r²SCANh gives Ba3Sm4O9 [R-3c] (remark: 4f levels left out) a calculated band gap of 4.97 eV.
r²SCAN gives FeScGaAlN4 [P21] a calculated band gap of 1.88 eV.
r²SCAN+U gives NbW3O8 [Pmmm] a calculated band gap of 0.00 eV.
HSE06 predicts that BaCdSbCl [P4/nmm] has a calculated band gap of 0.41 eV.
r²SCAN+rVV10 predicts that ordered Sr0.5Ca0.5AuAs [Pnnm] has a calculated band gap of 0.00 eV.
HSE06 predicts that NaCuHfS3 [Cmcm] has a calculated band gap of 1.57 eV. Experiment gives NaCuHfS3 (Pnma) a band gap of 1.5 eV (powder, diffuse reflectance).
HSE06 gives chalcopyrite CdSiAs2 [I-42d] a calculated band gap of 1.44 eV. Experiment gives it a band gap of 1.6 eV.
PBEsol predicts that CrSi2 [I4/mmm] has a calculated band gap of 0.00 eV. As measured, CrSi2 (P6222) has a band gap of 0.36 eV (single crystal, indirect, optical).
r²SCAN predicts that V4ZnSi3 [P-6c2] has a calculated band gap of 0.00 eV.
HSE06 predicts that Lu2Si2O7 [C2/m] has a calculated band gap of 6.49 eV. Measurements on Lu2Si2O7 (C2/m) find an optical gap of 7.15 eV (10 K, exciton peak in synchrotron VUV luminescence excitation).
r²SCAN+rVV10 predicts that ZrWS5 [Pc] has a calculated band gap of 0.97 eV.
HSE06 predicts that Tl2OsCOBr2F3 [P21/c] has a calculated band gap of 2.27 eV.
r²SCAN predicts that Mn5FeIr3 [Cmcm] has a calculated band gap of 0.00 eV.
r²SCAN predicts that ScNbO3 [Pca21] has a calculated band gap of 1.85 eV.
HSE06 gives Cs40Na10CrAg9Bi20 [P-1] a calculated band gap of 0.75 eV.
HSE06 predicts that SrC2-II [C2/c] has a calculated band gap of 3.41 eV.